K2AgF4 (Cmce): calculated and measured properties

Curie-Weiss temperature: calculated: r2SCAN 336 K | experiment: 26 K (α, layered perovskite)
Curie temperature: calculated: r2SCAN 83 K | experiment: 13.4 K (α, layered perovskite)
Volume: calculated: PBE 18.51 Å³/atom; r2SCAN 17.58 Å³/atom | experiment: 17.95 Å³/atom (200 K, diffraction)